Q: What does TASK give for SbSeCl in P2₁/m, monoclinic?
A: The calculated lowest direct band-gap energy E_dir is 1.809 eV.

Task: estimate the DFT (PBEsol) result for HfPd₂P₂ in P3̄m1, trigonal.
Answer: electron-phonon resistivity at 300 K 21.5 μΩ·cm

Task: estimate the r2SCAN meta-GGA result for Al2CS in I-42d.
Answer: lowest q = 0 optical phonon frequency ν_opt (minus sign if imaginary) 201.5 cm^-1, average ε_∞ 6.021, direction-averaged n(0) 2.454 and birefringence (n_e − n_o) -0.064

Q: What does r²SCAN+D4 give for KCuCl₂ in I4̄2d, tetragonal (-0.75% biaxial strain parallel to (001))?
A: The lowest q = 0 optical phonon frequency ν_opt (minus sign if imaginary) is 48.97 cm^-1, the average ε_∞ is 3.166 and the direction-averaged n(0) is 1.779.

Task: estimate the PBEsol on HSE06 bands + SOC result for Si₅C₃ in I4̄2m, tetragonal (under uniaxial strain of +3% in the [001] direction) (remark: doubtful).
Answer: direction-averaged μ_e at room temperature 2812 cm²/(V s), average electron mobility perpendicular to the stress at room temperature 2189 cm²/(V s), isotropically averaged hole mobility (T = 300 K) 230.3 cm²/(V s), μ_h along the stress axis at room temperature 156.8 cm²/(V s) and mean hole mobility transverse to the applied stress at room temperature 267.1 cm²/(V s)

Task: estimate the DFT (PBEsol) result for CdZn₃Ge₂O₈ in R3̄m, rhombohedral.
Answer: formation enthalpy -1.48 eV per atom

Task: estimate the DFT (PBEsol) result for AuCoO₂ in R3̄m, rhombohedral.
Answer: stiffness matrix element C44 39.52 GPa, Poisson's ratio ν_H in the Hill approximation 0.354, longitudinal acoustic velocity (polycrystalline average) 5.294 km s⁻¹, polycrystalline transverse sound velocity 2.516 km s⁻¹ and elastic Debye temperature θ_D 381.4 K

Task: estimate the HSE06 hybrid DFT result for ordered Sn₀.₂Si₀.₄Ge₀.₄ in Cm, monoclinic.
Answer: calculated energy gap 0.80 eV

Task: estimate the N12 result for Na₂BaSrAs₂ in P4̄m2, tetragonal (remark: doubtful).
Answer: total (electronic + ionic) dielectric constant 12.2

Q: What does r2SCAN meta-GGA give for BiSeO in I4/mmm, tetragonal?
A: The unit-cell edge length a is 3.994 Å, the length of lattice vector c is 15.54 Å, the ρ_calc is 8.143 g/cm3 and the ⟨d_NN⟩ is 2.353 Å.

Q: What does PET-OMAD-S (machine-learned potential) give for Ga4BP4Sb in R3m (at 3 GPa)?
A: The lowest q = 0 optical phonon frequency ν_opt (minus sign if imaginary) is 36.88 cm^-1.

Task: estimate the r2SCAN meta-GGA result for PtGe₂ (platinum digermanide) in Pnnm, orthorhombic (-1% biaxial strain parallel to (001)).
Answer: unit-cell edge length a 5.707 Å, unit-cell parameter b 6.170 Å, length of lattice vector c 3.015 Å, ρ_calc 10.65 g/cm3, ⟨d_NN⟩ 2.496 Å and shortest Ge nearest-neighbour distance 2.491 Å
Experimentally, PtGe2 (Pnnm) has a = 5.779, b = 6.197, c = 2.914 Å (diffraction, on the paper's own axes).

Q: What does G0W0+BSE give for rutile GeO2 in P42/mnm (+2% uniaxial strain along [001], other dimensions held)?
A: The RI at 589 nm (incl. excitons) is 1.965.
As measured, unstrained GeO2 (crystalline, 6-coordinated Ge, P42/mnm) has a refractive index of 2.016 (at 589 nm, mean over crystal directions if anisotropic).

Task: estimate the PET-OMat-S (machine-learned potential) result for Co₄NiPtGa₆ in I4/mmm, tetragonal.
Answer: V/N 12.6 A^3/atom

Q: What does DFT (PBEsol) give for Sr₄Au₄As₃P in Imm2, orthorhombic (-1.5% biaxial strain parallel to (001)) (remark: without LO-TO splitting)?
A: The highest optical phonon frequency at Γ is 307 cm^-1.

Task: estimate the MS-B86bl result for GaB₄As₂P₂Sb in P1, triclinic (remark: doubtful).
Answer: CBM effective mass 0.30 m_0

Task: estimate the r2SCAN meta-GGA result for zinc-blende SiGe in F-43m (+2.25% uniaxial strain along [110]).
Answer: V/N 21.6 A^3/atom

Q: What does DFT-LDA give for AlIn3Se8 in Cm (remark: doubtful: the gap is so narrow that the bands may be crossed or inverted)?
A: The calculated energy gap is 0.14 eV.

Q: What does r2SCAN meta-GGA give for GdCuO2 in P63/mmc (at 1.5 GPa)?
A: The total magnetic moment per atom is 1.75 μ_B/atom.

Task: estimate the MACE-MPA-0 (machine-learned potential) result for Cu2ZrAs2 in P-3m1.
Answer: arithmetic mean of the Voigt and Reuss shear moduli 26.19 GPa, E_VRH 72.25 GPa, stiffness matrix element C11 173.9 GPa, stiffness matrix element C12 66.44 GPa, stiffness matrix element C13 62.42 GPa and stiffness matrix element C33 166.3 GPa

Q: What does DFT-LDA give for Zn₂WMoN₄ in P6̄m2, hexagonal (remark: doubtful: the gap is so narrow that the bands may be inverted)?
A: The CBM effective mass is 0.48 m_0.

Q: What does DFT (PBEsol) give for Cd₂HgZnSe₄ in R3m, rhombohedral?
A: The lowest q = 0 optical phonon frequency ν_opt (minus sign if imaginary) is 22.03 cm^-1 and the basal-plane (⊥ c) lattice thermal conductivity at room temperature is 2.094 W/m-K.

Q: What does OFR2 give for Li2Ge in Cmcm?
A: The mean density of states in a window of roughly ±0.2 eV centred on E_F is 0.213 states/eV per atom.

Task: estimate the HISS result for VRu₃ in Pm3̄m, cubic.
Answer: mean density of states in a window of roughly ±0.2 eV centred on E_F 0.798 states/eV per atom, average v_F 6.151 10⁵ m/s, arithmetic mean of the Voigt and Reuss shear moduli 165.2 GPa, E_VRH 426.6 GPa, stiffness matrix element C11 490.2 GPa and stiffness matrix element C12 265.8 GPa